compound  space group  measured  method  remark  result
BaRu(CN)₂  P2₁/m, #11  -  r²SCAN  -  V/N 21 Å^3/atom
Hf2Nb2C2Te3  P-6m2  -  GGA-PBE  -  formation energy from the elements -0.7 eV atom⁻¹
NaC₉  Cmmm, #65  -  r2SCAN+rVV10  -  energy relative to the most stable decomposition products 34 meV/atom; DOS at E_F 0.20 per eV per atom
caesium lead triiodide (CsPbI₃)  Fddd, #70  CsPbI3 (Pnma): formation enthalpy = -538.9 kJ/mol (solution calorimetry in DMSO)  r2SCAN+rVV10  -  formation energy from the elements -1.1 eV atom⁻¹
BaNiC₂  P4/mmm, #123  -  r2SCAN+rVV10  -  formation energy from the elements -0.1 eV atom⁻¹
AgP₃Se₆  R3, #146  -  r2SCAN+rVV10  -  V/N 24 Å^3/atom
NiCo2SbO6  R3  -  r²SCAN  -  density ρ 6.44 g/cm³; energy relative to the most stable decomposition products 66 meV/atom; cohesive energy 4.71 eV atom⁻¹
LuIn₃  Pm-3m, #221  band gap = 0 eV (a metal, no gap)  r²SCAN  -  calculated band-gap energy 0.0 eV
RbLuBr₄  Cmc2₁, #36  -  GGA-PBE  -  V/N 39 Å^3/atom
Mg₃CdSe₄  I-42m, #121  -  HSEsol  -  calculated minimum direct band gap 2.98 eV; density ρ 3.95 g/cm³; energy relative to the most stable decomposition products 23 meV/atom
CsLaS₂  P-3m1, #164  -  r2SCAN+rVV10  -  magnetic moment per atom 0.0 μ_B/atom
Cd₃Mn₂O₅  C2/m, #12  -  r2SCAN+U  -  density ρ 7.14 g/cm³; energy relative to the most stable decomposition products 22 meV/atom
CdPt(BO3)2  R-3  -  r2SCAN+rVV10  -  V/N 10 Å^3/atom
K2MnBr6  P4/mnc  -  r2SCAN+rVV10  -  density ρ 3.90 g/cm³; energy relative to the most stable decomposition products -31 meV/atom; cohesive energy 2.93 eV atom⁻¹
ReP₃  Pnma, #62  -  HSE06  -  calculated minimum direct band gap 0.55 eV
BaZn(CO3)2  P63/m  -  r²SCAN  -  electronic contribution to the dielectric constant from r2SCAN 2.89
manganese(II) aluminate (MnAl₂O₄)  I-4, #82  MnAl2O4 (spinel, Fd-3m): ordered moment = 3.3 μB (for Mn, neutron diffraction)  r²SCAN  -  maximum atomic magnetic moment μ_max 4.07 μB; saturation magnetization 0.00 T; FM stabilisation energy against the most favourable competing order -7 meV per magnetic atom
LiMnO2  P-421m  -  r2SCAN+U  -  calculated band-gap energy 2.1 eV
Ag₂Pd₃O₈  C2/m, #12  -  r²SCAN  the magnetic order is undecided  maximum atomic magnetic moment μ_max 0.05 μB; saturation magnetization 0.01 T; magnitude of the spin polarization at the Fermi level 11 %; FM stabilisation energy against the most favourable competing order 0.3 meV per magnetic atom
Mn₂(SO₄)(OH)₂  C2/c, #15  -  r2SCAN+U+rVV10  -  calculated band-gap energy 3.7 eV
BiNiReO₆  P2₁, #4  -  r2SCAN+U  -  density ρ 6.82 g/cm³; energy relative to the most stable decomposition products 52 meV/atom
CsCuMg₂Se₃  P4₂/mmc, #131  -  r2SCAN+rVV10  -  calculated band-gap energy 1.2 eV
La2ZnTiO6  P21/c  volume = 12.33 Å³/atom (diffraction)  r2SCANh  -  V/N 12 Å^3/atom
Mn₇Ni₁₆Si₆  Fm-3m, #225  -  r2SCAN+rVV10  the magnetic order is undecided  magnetic moment per atom 1.1 μ_B/atom